Simulation summary

With SOGGA, we obtain for CaZnAsI (R-3m) (+5.4% [1-100]/[0001] shear strain) an effective mass of electrons of 0.13 m_e.

Calculations on Ag3InAl2Se6 (I-4) (at 6 GPa) with PBEsol yield an effective mass of electrons of 0.11 m_e.

With HSE06+D3(BJ), we obtain for lutetium oxybromide (Pmmn) an effective mass of electrons of 0.36 m_e.

With TM, we obtain for Ca₂SiTe₄ (P2₁/m) (remark: doubtful) an effective mass of electrons of 0.42 m_e.

With r2SCAN, we obtain for CaTiAs₂O₈ (C2/m) (remark: doubtful) an effective mass of electrons of 1.34 m_e.

With HSE06, we obtain for C₂₆H₁₈N₄Ni (Cmc2₁) (at p = 1.5 GPa) an effective mass of electrons of 1.60 m_e.

With LDA, we obtain for BaPb₂Te₃ (P-3m1) (-0.5% isotropic strain within the (0001) plane) an effective mass of electrons of 0.17 m_e.

With rev-vdW-DF2, we obtain for Ge2S3H2 (R-3) (-0.75% biaxial strain in the (0001) plane) an effective mass of electrons of 0.70 m_e.

With PBEsol, we obtain for ScHfNO₂ (I2₁2₁2₁) (+2% equibiaxial strain in (001), other strain components zero) an effective mass of electrons of 0.64 m_e.

With PBEsol, we obtain for Ga2AlB2As5 (P1) (remark: doubtful: the gap is so narrow that the bands may be inverted) an effective mass of electrons of 0.33 m_e.

With SCAN, we obtain for La₂AgAuO₄ (P-1) (-1% axial strain in the [010] direction) an effective mass of electrons of 0.61 m_e.

With r2SCAN+rVV10, we obtain for CF3I (Cmce) (at 0.5 GPa) an effective mass of electrons of 7.63 m_e.

Calculations on CsAuZnSe₂ (Cmme) with PBEsol (remark: doubtful) yield an effective mass of electrons of 0.29 m_e.

Calculations on TiSOCl₆ (P-1) (at p = 3 GPa) with rev-vdW-DF2 yield an effective mass of electrons of 1.75 m_e.

Calculations on PtZrTiSe₆ (Cm) with TM yield an effective mass of electrons of 0.69 m_e.

Calculations on magnesium telluride (R-3m) with LDA yield an effective mass of electrons of 0.17 m_e.

Calculations on bismuth oxyselenide (I4/mmm) (+1.5% axial strain in the [100] direction) with HSE06 yield an effective mass of electrons of 0.18 m_e. Measurements on unstrained Bi2O2Se (body-centred tetragonal, I4/mmm) find an electron mass of 0.14 m_e (single crystal, in the basal plane, 10 K, ARPES).

Calculations on HgMg2S3 (P3m1) with r2SCAN+rVV10 yield an effective mass of electrons of 0.19 m_e.

With HSE06, we obtain for Ge2PbCl7F (Cm) an effective mass of electrons of 1.05 m_e.

With PBEsol, we obtain for MgCd₄STe₄ (I-4m2) an effective mass of electrons of 0.09 m_e.

Calculations on Tl₄WO₅ (I4) with AM05 yield an effective mass of electrons of 0.36 m_e.

With r2SCAN, we obtain for ZnHfO₃ (R-3) an effective mass of electrons of 0.42 m_e.

Calculations on iron(II) pyrophosphate (C2/m) (+1% axial strain in the [010] direction) with PBEsol (remark: doubtful: the gap is so narrow that the bands may be inverted) yield an effective mass of electrons of 8.77 m_e.

With HSE06+D3, we obtain for C₇H₉NO₂S (P1) (remark: doubtful) an effective mass of electrons of 2.53 m_e.

Calculations on BaSr₂Ti₃O₉ (P-3m1) (+1.6% isotropic strain within the (0001) plane) with mBJ yield an effective mass of electrons of 0.82 m_e.

With r2SCAN, we obtain for zinc-blende gallium(III) nitride (F-43m) an effective mass of electrons of 0.17 m_e. Measurements on it find an electron mass of 0.15 m_e (zincblende, band edge).

Calculations on Sr3MoO6 (P21/c) with PBEsol yield an effective mass of electrons of 0.97 m_e.

With HISS, we obtain for C2As2F12N2Te4 (P21/c) (remark: doubtful) an effective mass of electrons of 3.32 m_e.

Calculations on tetrachlorosilane (I-43m) with r2SCAN+D4 yield an effective mass of electrons of 0.78 m_e.

Calculations on ilmenite cadmium metastannate (R-3) (uniaxial strain ∥ [1-100]: +2.4%, transverse dimensions constant) with r2SCAN+D3(BJ)-ATM yield an effective mass of electrons of 0.20 m_e.

With BLYP, we obtain for Li₂Al₂SeS₃ (Amm2) (P1 configuration, 50% heteroatomic pairs) an effective mass of electrons of 0.30 m_e.

Calculations on CaC2 (I4/mmm) (-1.2% biaxial strain in the (110) plane) with GLLB-SC (remark: doubtful) yield an effective mass of electrons of 0.46 m_e.